Calculated properties

With r²SCAN+rVV10, we obtain for tetragonal KMgH2F (P4/mmm, No. 123) a heat of formation of -1.44 eV atom⁻¹. Calculations on rhombohedral Sr3YScO6 (R-3c, No. 167) with r²SCAN yield a heat of formation of -3.37 eV atom⁻¹. Calculations on NiIn2 (P4/mmm) with r²SCAN yield a heat of formation of -0.14 eV atom⁻¹. Calculations on AlSbO4 (R32) with r²SCAN+rVV10 yield a heat of formation of -1.97 eV atom⁻¹. With r²SCAN, we obtain for white tin (Sn) a heat of formation of 0.13 eV atom⁻¹. Experiment gives Sn (grey, Fd-3m) a formation enthalpy of -2.1 kJ/mol, or -0.0218 eV/atom (298 K). Calculations on orthorhombic Ba2GeSi (Pmmn, No. 59) with GGA-PBE yield a heat of formation of -0.52 eV atom⁻¹. Calculations on trigonal Ni3S4 (P-3m1, No. 164) with GGA-PBE yield a heat of formation of -0.30 eV atom⁻¹. In experiments on Ni3S4 (Fd-3m), the formation enthalpy is -301.1 kJ/mol (298.15 K, assessed value in thermochemical tables). Calculations on monoclinic Rb3MoO4(OH) (C2, No. 5) with r²SCAN yield a heat of formation of -1.99 eV atom⁻¹. Calculations on AgAlTe2 (I-42d) with r²SCAN+rVV10 yield a heat of formation of -0.40 eV atom⁻¹. Calculations on cubic Pt3PbH (Pm-3m, No. 221) with r²SCAN+rVV10 yield a heat of formation of 0.08 eV atom⁻¹. With r²SCAN+rVV10, we obtain for L12 ScPt3 (Pm-3m, No. 221) a heat of formation of -1.12 eV atom⁻¹. Experiment gives it a formation enthalpy of -380 kJ/mol. With r²SCAN, we obtain for tetragonal PbErBiO4 (P4_2/m, No. 84) a heat of formation of -2.21 eV atom⁻¹. Calculations on rhombohedral La2CuFeO6 (R-3, No. 148) with r²SCAN+U yield a heat of formation of -2.60 eV atom⁻¹. With r²SCAN, we obtain for rhombohedral KEuO2 (R-3m, No. 166) a heat of formation of -2.56 eV atom⁻¹. With r²SCAN+rVV10, we obtain for WAlB (Cmcm) a heat of formation of -0.33 eV atom⁻¹. With r²SCAN, we obtain for monoclinic Cs2KAlO3 (C2/m, No. 12) a heat of formation of -2.10 eV atom⁻¹. Calculations on orthorhombic BaIn3I5 (Cmcm, No. 63) with r²SCAN+rVV10 yield a heat of formation of -0.99 eV atom⁻¹. With r²SCAN, we obtain for tetragonal LiZnAlF6 (P-42_1m, No. 113) a heat of formation of -3.27 eV atom⁻¹. Calculations on Ti2C (Fd-3m) with r²SCAN yield a heat of formation of -0.75 eV atom⁻¹. Calculations on rhombohedral BaPbHf2O6 (R3, No. 146) with r²SCAN yield a heat of formation of -3.22 eV atom⁻¹. With r²SCAN, we obtain for tetragonal EuGd2O4Cl (I-4m2, No. 119) a heat of formation of -3.33 eV atom⁻¹. Calculations on rhombohedral NaCaSb3O9 (R-3, No. 148) with GGA-PBEsol yield a heat of formation of -1.84 eV atom⁻¹. Calculations on SmNi2B2 (C2/c) with r²SCAN yield a heat of formation of -0.56 eV atom⁻¹. Calculations on tetragonal ZnCN2 (I-42d, No. 122) with r²SCAN+rVV10 yield a heat of formation of -0.17 eV atom⁻¹.